How well do first-principles methods describe C6H7Br2NO (P21/c)?

### Volume
| source | value | notes |
|---|---|---|
| r²SCAN+rVV10 | 12.1 Å³/atom | calculated |
| experiment | 12.66 Å³/atom | 120 K, diffraction |